Simulation summary

PBE+U predicts that MgBi2CrO6 (R3, No. 146) has a lattice constant a of 5.580 Å and a lattice constant c of 14.14 Å. PBE+D3(BJ) predicts that a sheet of Sr2CuO2I2 (+0.5% biaxial strain in its plane) (remark: doubtful) has a density of states within about 0.2 eV of the Fermi level of 0.143 states/eV per atom. WC predicts that Li5ClBr4 (I4/mmm, No. 139) (remark: doubtful: it includes the strain energy of another functional's geometry) has a formation energy of -1.70 eV per atom. DFT-PBE gives Al4PSb2As (Pm, No. 6) a mean electron effective mass of 0.34 electron masses. DFT (LDA) gives MnFeCo6 (P4/mmm, No. 123) (-2.4% uniaxial strain along [110], other dimensions held) (remark: doubtful) an energy relative to the unstrained cell of 10.64 meV/atom. DFT-PBE gives ZrTi2O (Cmmm, No. 65) a longest distance from Ti to its first shell of neighbours of 2.092 Å. DFT-PBE predicts that HfMo5CN5 (P3m1, No. 156) (-2.25% biaxial strain in the (0001) plane, other dimensions held) has a density of states within about 0.4 eV of the Fermi level of 0.393 states/eV per atom, an energy relative to the unstrained cell of 25.61 meV/atom and a mean in-plane stress, positive in tension of -18.18 GPa. TPSS gives Ca2NbSnO6 (I4/m) a density of states within about 0.2 eV of the Fermi level of 0.728 states/eV per atom. MACE-MPA-0 (machine-learned potential) predicts that YSc2InN4 (P4/mmm, No. 123) has a bulk modulus of 181 GPa. DFT-PBEsol gives LiLaVAs2 (Pmmm, No. 47) a lattice constant a of 4.048 Å, a lattice constant b of 4.126 Å, a lattice constant c of 5.731 Å, a density of 6.014 g/cm³, a mean distance to the nearest neighbour of 2.670 Å and a shortest distance from As to its first shell of neighbours of 2.533 Å. DFT (LDA) gives Mg5HgS6 (P3m1, No. 156) a mean electron effective mass of 0.19 electron masses. LAK gives WGeSi (Amm2) (+2% uniaxial strain along [010], other dimensions held) (remark: doubtful) a density of states within about 0.4 eV of the Fermi level of 0.120 states/eV per atom. GFN1-xTB (tight binding) predicts that TiRu3O8 (C2/m, No. 12) (-1% uniaxial strain along [001]) has a volume of 10.1 Å³ per atom. PET-OMAD-S+D3(BJ) (machine-learned potential) gives AgO (I4_1/a, No. 88) a volume of 12.7 Å³ per atom. When AgO (I41/a) is measured, the volume is 13.31 Å³/atom (diffraction). PW91 gives PbSi2Ge3 (C222, No. 21) a theoretical band gap of 0.00 eV. GFN1-xTB (tight binding) gives SiGe (P3m1, No. 156) (-0.8% biaxial strain in the (0001) plane) a lowest optical phonon at the zone centre (negative if imaginary) of 47.35 cm⁻¹.